DFT results

When MgV2O6 (C2/m) is measured, the formation enthalpy is -2208.3 kJ/mol (298 K).
Task: estimate the DFT (PBEsol) result for brannerite-type MgV2O6 (C2/m).
Answer: formation energy -2.50 eV per atom

Experimentally, GaV4S8 (F-43m) has a saturation moment per atom of 0.062 μB.
Q: What does PBE+D3 give for lacunar spinel GaV₄S₈ (F-43m)?
A: The net magnetic moment is 0.08 μB per atom.

Task: estimate the r2SCANh result for kagome metal CsTi₃Bi₅.
Answer: volume 31.4 Å³ per atom

In experiments on GaSn0.5Ge0.5S3 (Fdd2), a = 7.229, b = 45.366, c = 11.607 Å (298 K, diffraction, on the paper's own axes).
Task: estimate the revPBE result for ordered GaSn₀.₅Ge₀.₅S₃ (Fdd2).
Answer: lattice constant a 7.405 Å, lattice constant b 46.693 Å and lattice constant c 12.435 Å